Simulation summary

AgAuLa2O6 (space group Pm) by DFT-r2SCAN => mean clamped-ion dielectric constant 5.782, directionally averaged long-wavelength refractive index 2.405
AlAs3Ga4N2 (space group R3m) by DFT-r2SCAN => unit-cell edge length a 3.693 Å, lattice constant c 45.49 Å, density 5.180 g/cm³, average nearest-neighbor distance 2.145 Å, shortest Al–neighbor distance in the first coordination shell 1.871 Å, maximum first-shell bond length around aluminum 1.871 Å
PdZnZr2 (space group P4/mmm) by DFT (LDA) => mean atomic volume 17.4 Å^3/atom
BrCCa2IN2 (space group Cm) by DFT-r2SCAN (remark: doubtful) => directionally averaged hole effective mass (harmonic mean) 0.955 m₀
SiTa5 (space group R-3m) by HISS => mean atomic volume 17.7 Å^3/atom
MgO2Zn (space group P-6m2), +2.4% [1-100] uniaxial strain by CAM-B3LYP => calculated lowest direct band-gap energy E_dir 6.834 eV; vs experimental value: MgO2Zn (alloy, P63mc): band gap = 4.5 eV (film)
Ca2O6SbY (space group R3) by SevenNet-0 (machine-learned potential) => Voigt–Reuss–Hill shear modulus 63.62 GPa, VRH Young's modulus 163.7 GPa, elastic stiffness constant C11 235.8 GPa, elastic stiffness constant C12 104.6 GPa, elastic stiffness constant C13 86.62 GPa, elastic stiffness constant C33 155.8 GPa
PtV2 (space group Fmmm) by DFT-PBEsol => ΔHf -0.35 eV atom⁻¹
silver aluminum oxide (space group P63/mmc), +2.25% [1-100] uniaxial strain by DFT-r2SCAN => lowest optical phonon frequency at Γ (imaginary shown as negative) 47.53 1/cm, average lattice thermal conductivity at 300 K 37.46 W m⁻¹ K⁻¹, lattice thermal conductivity κ⊥ (normal to c) at 300 K 39.37 W m⁻¹ K⁻¹, c-axis lattice thermal conductivity at 300 K 33.65 W m⁻¹ K⁻¹, average lattice thermal conductivity of the isotopically pure crystal at 300 K 37.94 W m⁻¹ K⁻¹
AuKO8Se2 (space group P-1) by TASK (remark: doubtful) => directionally averaged hole effective mass (harmonic mean) 4.797 m₀
In3Mg3Ni2Ru (space group P-62m) by DFT-HSE06 => calculated band gap 0.00 eV
C4SiTiV2 (space group P3m1) by vdW-DF-C09 => mean density of states in a window of roughly ±0.2 eV centred on EF 0.380 states/eV per atom
pyrite-type GeN2 (space group Pa-3), under biaxial strain of +0.5% in the (001) plane by DFT-HSE06 => calculated band gap 3.74 eV
Ca2Ga4PdPtSn2 (space group Amm2) by PET-OMat-S (machine-learned potential) => mean atomic volume 21.9 Å^3/atom
BrNaO6Ra2 (space group Fm-3m), under biaxial strain of -1.5% in the (001) plane by DFT-r2SCAN => mean atomic volume 14.4 Å^3/atom
AuCa2Co3 (space group R-3m) by HISS => mean density of states in a window of roughly ±0.2 eV centred on EF 0.277 states/eV per atom, degree of spin polarisation around EF 6.69 %, largest single-site spin moment (m_max) 1.928 μ_B